hexagonal Cd$_2$MnTe$_3$ (space group P6$_3$mc, #186) / DFT-HSE06 (remark: not the ground state) / volume 35 Å³ per atom
trigonal SrZrV$_2$O$_8$ (space group P$\bar{3}$m1, #164) / PET-MAD-S 1.6 (machine-learned potential) / volume 16 Å³ per atom
orthorhombic SnSi$_3$ (space group Imm2, #44) / Hartree-Fock+SOC / volume 24 Å³ per atom
rhombohedral ZnPS$_3$ (space group R$\bar{3}$, #148) / vdW-DF2 / volume 22 Å³ per atom
Ti2Mo2Pt (space group I4/mmm) / rMS-RPBEl / volume 16 Å³ per atom
monoclinic C$_2$CuN$_2$S$_2$ (space group P2$_1$/c, #14) / r2SCAN+D3(BJ) / volume 17 Å³ per atom [measured: C2CuN2S2 (P-1): volume = 17.25 Å³/atom (300 K, diffraction)]
cubic Hf$_3$As$_4$ (space group I$\bar{4}$3d, #220) / MS1 / volume 19 Å³ per atom
CsKTlTaSe4 (space group I222) / DFT-PBEsol / volume 33 Å³ per atom
cubic MgHfAg$_2$ (space group Fm$\bar{3}$m, #225) / DFT-PBEsol / volume 18 Å³ per atom
tetragonal TiNb$_2$Ga (space group P4$_2$/mmc, #131) / BEEF-vdW / volume 17 Å³ per atom
cubic MgRh$_2$Ga (space group Fm$\bar{3}$m, #225) / DFT-r2SCAN / volume 14 Å³ per atom
cubic Zr$_3$InN (space group Pm$\bar{3}$m, #221) / rVV10 / volume 19 Å³ per atom